In the lab, CsNiF3 (P63/mmc) shows an ordered moment of 2.26 μB (for Ni, neutron diffraction).
Q: What does DD-r2SCANH give for cesium nickel fluoride (space group R3m, #160)?
A: The computed widest DOS gap near the Fermi level E_F is 9.431 eV, the computed HOMO-LUMO gap is 9.431 eV and the maximum spin magnetic moment on a single atom is 1.830 μB.

Q: What does rVV10 give for a neutral Zr-on-Ti antisite defect (ZrTi) (site 2 of 2) in ZrTi2Sn2S10 (space group P3m1, #156) (45 atoms per supercell, pure elements as reference)?
A: The E_f is -0.99 eV.

Task: estimate the HSE06 result for Ge-site Sb (SbGe) (site 5 of 8) in Sn3Si5Ge8 (space group R3m, #160) (1-in-24 replacement).
Answer: substitution energy E_sub 0.88 eV

Task: estimate the SG4 result for a neutral Hf monovacancy (VHf) (next to 2 Hf, 5 Sc and 5 Zr) in Sc3Hf4Zr4 (space group P-1, #2) (44 atoms/cell).
Answer: DOS within ~0.4 eV of E_F 1.430 states/eV per atom

Q: What does BLYP give for Ti4SnBiN2 (space group P-6m2, #187)?
A: The DOS within ~0.4 eV of E_F is 0.617 states/eV per atom.

Q: What does HSE12 give for a (10-10) film of BaRh2In (about 12 Å thick (on the ordered crystal's own axes), with Cu for the outermost Rh)?
A: The DOS within ~0.2 eV of E_F is 0.602 states/eV per atom.

Q: What does r2SCAN give for TaNi4P2 (001) (space group P4_2/mnm, #136) (5.2 Å thick)?
A: The DOS within ~0.2 eV of E_F is 0.840 states/eV per atom.

Q: What does HSE06 give for a (11-20) slab of TiZnGa (thickness: approx. 8 Å)?
A: The DOS within ~0.2 eV of E_F is 0.445 states/eV per atom.

Task: estimate the TASK result for a neutral Si vacancy (site 3 of 5) in GeSi5 (space group P63mc) (48-atom cell) (remark: doubtful: the cell, or its vacuum, may be too small for this result).
Answer: computed widest DOS gap near the Fermi level E_F 0.573 eV and computed HOMO-LUMO gap 0.573 eV

Task: estimate the HSE06 result for the (110) surface of V5Mo4Rh (space group P4/mmm) (8.6 Å film).
Answer: work function 4.69 eV

Task: estimate the SevenNet-0 (machine-learned potential) result for HfIrCoIn (space group Imm2, #44).
Answer: bulk modulus K 173 GPa

Q: What does HSE06 give for Ta2VFe (110) (space group P4/mmm, #123) (6.5 Å thick)?
A: The DOS within ~0.2 eV of E_F is 0.585 states/eV per atom, the spin polarisation near the Fermi level is -7.62 % and the maximum spin magnetic moment on a single atom is 2.613 μB.

Q: What does MACE-MPA-0 (machine-learned potential) give for a neutral Sc-on-Zn antisite defect (ScZn) in ScPtZn (space group P31m, #157) (27 atoms per supercell, pure elements as reference)?
A: The E_f is -0.34 eV.

Q: What does LDA give for the (010) surface of In6Ga2Bi (space group C2/m) (9.4 Å film) (remark: doubtful)?
A: The DOS within ~0.2 eV of E_F is 0.460 states/eV per atom.

Q: What does r2SCAN give for In substituting for Sc in YScPd (space group P31m) (1 in 9)?
A: The DOS within ~0.4 eV of E_F is 0.912 states/eV per atom.

Task: estimate the MS-B86bl result for Ag3PtAlGa (space group Pm).
Answer: DOS within ~0.4 eV of E_F 0.275 states/eV per atom